DFT results

Q: What does HSE06 give for potassium iron oxide (KFeO$_{2}$) (Pna2$_{1}$)?
A: The formation energy is -1.78 eV/atom.
When KFeO2 (Pbca) is measured, the formation enthalpy is -691 kJ/mol (298 K, thermochemical tables).